Computed values

## Lu2YAlO6 (space group R-3)
DFT (r2SCAN) results
average electron effective mass: 0.48 m0

## Co5Al (space group P-62m), at 4 GPa
DFT-PBEsol results
magnetic moment: 1.1 μ_B/atom

## KScS2 (potassium scandium sulfide) (space group C2), using the KAlS2 cell parameters
DFT (r2SCAN) results
average electron effective mass: 2.04 m0

## Cr-Ni compound Cr2Ni3 (space group I4/mmm)
DFT-PBEsol results
calculated band gap E_g: 0.0 eV

## Ga4Al2N3AsP2 (space group R3), +0.8% biaxial strain in the (0001) plane
MACE-MPA-0 (machine-learned potential) results
volume per atom: 16 Å3/atom

## Ru-Ag-Cu compound Ru2AgCu3 (space group Amm2), -1.5% strain applied along the [001] axis
AM05 results
electronic DOS in a window of about ±0.2 eV centered on the Fermi energy: 1.138 states/eV per atom
E_strain: 1.522 meV per atom
σ (uniaxial, tension positive): -2.602 GPa

## Zr3VCN3 (space group P4/mmm)
DFT (LDA) results
remark: not the ground state
magnetic moment: 0.1 μ_B/atom

## PbAl2O4 (lead aluminum oxide) (space group P2_1/m)
hybrid DFT (HSE06) results
crystal density: 6.507 g/cc
mean nearest-neighbor separation: 1.954 angstrom
unit cell dimension a: 5.627 angstrom
b-axis lattice constant: 3.738 angstrom
c-axis length: 8.029 angstrom
β (conventional cell): 100.7 deg
observed: PbAl2O4 (P21): density = 5.64 g/cm³

## Cs2UO4 (space group Cmmm)
DFT-PBEsol results
remark: without LO-TO splitting
top zone-centre optical mode: 695 cm⁻¹

## ordered Ba0.5Ca0.5TiO3 (space group P4/mmm)
evGW0@r2SCAN results
calculated minimum direct energy gap: 3.690 eV

## Y-Co-Pt compound Y2CoPt (space group P4/mmm), using the Y2CoNi cell parameters
DFT-PBEsol results
longitudinal wave velocity of the polycrystalline aggregate: 4.438 km/s
polycrystalline transverse sound velocity: 2.184 km/s
elastic Debye temperature θ_D: 277.4 K

## Ag-Al compound Ag5Al4 (space group P6_3/mcm)
DFT-PBEsol results
E_f: 0.0 eV per atom

## Np (space group P4/nmm), +2% equibiaxial strain in (001)
hybrid DFT (HSE06) results
volume per atom: 18 Å3/atom
observed: unstrained Np (Pnma): volume = 19.22 Å³/atom (diffraction)

## Zr-Ir-Zn compound Zr4IrZn3 (space group Pmmm)
DFT (r2SCAN) results
remark: doubtful: it relaxed to a cell whose proportions differ from the given one's by over 8%
bulk modulus B: 129 GPa

## ZnSiPBi (space group Cc)
DFT (r2SCAN) results
average electron effective mass: 0.38 m0

## Co-Al-Sn compound Co2AlSn2 (space group P-3m1), +2% equibiaxial strain in (10-10)
DFT (r2SCAN) results
c-axis length: 5.332 angstrom
crystal density: 7.831 g/cc
mean nearest-neighbor separation: 2.530 angstrom
minimum distance from Sn to its nearest neighbors: 2.576 angstrom
maximum first-shell bond length around tin: 3.032 angstrom
strain along the (10-10) plane normal: -1.482 %

## CaNi2Sb2O4Se2 (space group I4/mmm), +1.2% strain applied along the [110] axis
r2SCAN+rVV10 results
unit cell dimension a: 3.757 angstrom
c-axis length: 25.47 angstrom
crystal density: 5.754 g/cc
mean nearest-neighbor separation: 2.199 angstrom
minimum distance from O to its nearest neighbors: 2.085 angstrom
maximum first-shell bond length around oxygen: 2.085 angstrom

## Ag-In-Ga compound AgInGa5 (space group P4/mmm), (110) biaxial strain, ε_∥ = +2.4%, ε_⊥ = 0
hybrid DFT (HSE06) results
electronic DOS in a window of about ±0.2 eV centered on the Fermi energy: 0.254 states/eV per atom
average in-plane stress (tensile positive): 2.022 GPa

## Ni-Ag-Au-In compound NiAgAu2In2 (space group P3m1)
hybrid DFT (HSE06) results
electronic DOS in a window of about ±0.2 eV centered on the Fermi energy: 0.243 states/eV per atom
Hill shear modulus: 21.97 GPa
Young's modulus E in the Hill approximation: 61.42 GPa
C11: 153.4 GPa
C12: 120.4 GPa
C13: 63.09 GPa

## RuAgF6 (ruthenium silver fluoride) (space group P-31c), at 5 GPa
hybrid DFT (HSE06) results
unit cell dimension a: 5.040 angstrom
c-axis length: 9.760 angstrom
crystal density: 4.995 g/cc
mean nearest-neighbor separation: 1.918 angstrom
minimum distance from F to its nearest neighbors: 1.850 angstrom
maximum first-shell bond length around fluorine: 1.850 angstrom

## Mn4Co2PbSi (manganese cobalt lead silicide) (space group P-4m2)
DFT-PBEsol results
remark: doubtful
crystal density: 9.674 g/cc
mean nearest-neighbor separation: 2.476 angstrom
unit cell dimension a: 3.866 angstrom
c-axis length: 6.581 angstrom
mean Pb-site bond distance (CN = 8): 2.676 angstrom

## Li2MnSiSe4 (space group I-42m)
hybrid DFT (HSE06) results
magnetic moment: 0.6 μ_B/atom

## Mo-Ni compound MoNi4 (space group R-3m), using the MoPd4 cell parameters
DFT-PBEsol results
electronic DOS in a window of about ±0.2 eV centered on the Fermi energy: 1.913 states/eV per atom
electron spin polarization in an energy window around E_F: -59.80 %
Hill shear modulus: 17.70 GPa
Young's modulus E in the Hill approximation: 44.52 GPa
C11: 78.31 GPa
C12: 62.50 GPa
observed: Ni0.8Mo0.2 (alloy, Fm-3m): Young's modulus = 189 GPa (film, electrodeposited, 29 wt% Mo, about 6 nm grains, nanoindentation)

## La-Co-Rh-Pt compound LaCoRhPt3 (space group Imma)
r2SCAN+rVV10 results
remark: not the ground state
magnetic moment: 0.5 μ_B/atom